At the r2SCAN+D3(BJ) level, Ga3S2Se (space group #8) shows a lattice constant a of 18.91 Å, a lattice parameter b of 3.649 Å, a c-axis length of 8.909 Å, a calculated density of 4.311 g/cm³, a nearest-neighbor distance averaged over all atoms of 2.362 Å and an interaxial angle β in the conventional cell of 118.0 deg.
According to r2SCAN, the (11-20) face of CSc5 (space group #166) (4.9 Å slab) has a nearest-neighbor distance averaged over all atoms of 2.591 Å, a film thickness t from the outermost nuclear positions of 3.201 Å and a shortest interatomic contact of 2.142 Å.
At the r2SCAN+D3(BJ)-ATM level, the (0001) face of Fr2I6Th (space group #164) (13.7 Å slab) shows an IP of 6.12 eV.
According to r2SCAN, the (010) face of HgIn4Te3 (space group #13) (8.7 Å slab) has a nearest-neighbor distance averaged over all atoms of 2.977 Å, a film thickness t from the outermost nuclear positions of 7.303 Å and a shortest interatomic contact of 2.949 Å.
At the r2SCAN level, monoclinic AlNbO4 shows a lattice constant a of 12.13 Å, a lattice parameter b of 3.767 Å, a c-axis length of 6.482 Å and an interaxial angle β in the conventional cell of 107.8 deg. Experimentally, it has a = 12.156, b = 3.735, c = 6.489 Å (X-ray powder diffraction, on the paper's own axes).
At the HSE06 level, the (100) surface of Ba2YTaO6 (space group I4/m) (8.9 Å film) shows an E_surf of 1.14 J/m2.
According to BLYP, Ba6Ge3Si2SnZn6 (space group #189) has a density of states N(E) averaged over approximately EF ± 0.4 eV of 0.314 states/eV per atom.
According to mBEEF, the neutral tungsten vacancy in a sheet of S3SeTaW (supercell size: 36 atoms, reference: pure elements) (remark: doubtful: it includes the strain energy of another functional's geometry) has a formation energy of 5.09 eV.
According to BEEF-vdW, the neutral niobium vacancy in Nb3Ni (space group #223) (32-atom cell, Ni-rich growth conditions) (remark: doubtful: it includes the strain energy of another functional's geometry) has a formation energy of 2.16 eV.
At the PBEsol level, a copper dopant on a nickel site in wolframite-type MoNiO4 (substituted fraction x = 1/4) (remark: not the ground state) shows a cell spin magnetic moment of 5 μ_B and a largest on-site spin moment of 1.373 μ_B.
At the r2SCAN level, AuLa2Mg4Ni (space group #38) shows a formation enthalpy of -0.38 eV/atom.
According to HSE06, the (11-20) face of CrInO2 (space group #166) (6.0 Å slab) (remark: doubtful: it includes the strain energy of another functional's geometry) has an E_surf of 1.58 J/m2.
At the PBEsol level, LiSmTe2 (space group #166) shows a net magnetization of 1.27 μ_B/atom.
According to MACE-MPA-0 (machine-learned potential), Zn substituting for Hf in rock-salt HfN (space group Fm-3m) (1 in 16) has a substitutional energy of 3.42 eV.
According to PET-MAD-S 1.6 (machine-learned potential), a zinc dopant on a gallium site in GaGe3Ni4Sc2 (space group #115) (substituted fraction x = 1/4) has a substitutional energy of 0.37 eV.
At the LDA level, AuCuIr4Zn6 (space group #12) (remark: doubtful: it includes the strain energy of another functional's geometry) shows an enthalpy of mixing ΔH_mix from the Cmmm end members Ir2AuZn3 and Ir2CuZn3 of 4.391 meV atom⁻¹.